Computed values

## FeNi$_{5}$ (space group P$\bar{3}$m1), under 6 GPa
EAM (force field) results
volume: 10.5 Å³ per atom

## ZrSi$_{7}$C$_{4}$Ge$_{4}$ (space group P3m1)
DFT (PBEsol) results
D(E) averaged from about 0.4 eV below to about 0.4 eV above E$_{F}$: 0.343 states/eV per atom

## MgP2TiS6, sheet
DFT (PBEsol) results
remark: not the ground state
workfunction: 4.45 eV

## YGaAlN$_{3}$ (space group Cm)
DFT (PBE) results
formation energy: -1.09 eV/atom

## AgInCl4 (space group C2/m), (100) in-plane biaxial strain of +0.75%
PBE+D3(BJ) results
strain energy: 0.387 meV/atom
mean biaxial stress (tension positive): 0.430 GPa

## ScTlSe2 (space group R-3m), -2.4% uniaxial strain along [0001]
DFT (PBEsol) results
strain energy: 3.322 meV/atom
uniaxial normal stress (compression negative): -1.721 GPa

## Tb$_{4}$IrNi$_{6}$Ge$_{6}$ (space group Im$\bar{3}$m)
DFT (PBE) results
volume: 16.3 Å³ per atom

## MgGeN$_{2}$ (space group P3m1), +1% (0001) biaxial strain, out-of-plane dimension fixed
DFT (PBEsol) results
remark: without LO-TO splitting
highest phonon wavenumber at q = 0 (without LO–TO splitting): 803 cm^-1

## Nd2CuO4-type La$_{2}$PdO$_{4}$
CHGNet 0.3.0 (machine-learned potential) results
volume: 15.1 Å³ per atom
expt.: volume 14.82 Å³/atom (diffraction)

## Al2PAs (space group P3m1), -1% biaxial strain in the (0001) plane
HSE06@PBE results
calculated E$_{g}$^dir: 2.926 eV

## cubic perovskite BaTiO$_{3}$, [110] axis strained uniaxially by +1%
PBE0 results
calculated bandgap energy: 3.83 eV
expt.: unstrained BaTiO3 (Pm-3m): band gap 3.41 eV (thermal gap from high-temperature equilibrium conductivity (above 600 C), conductivity minimum vs PO2)

## ZrSi$_{2}$N$_{4}$ (space group Pm)
PBE0@PBE results
calculated bandgap energy: 4.16 eV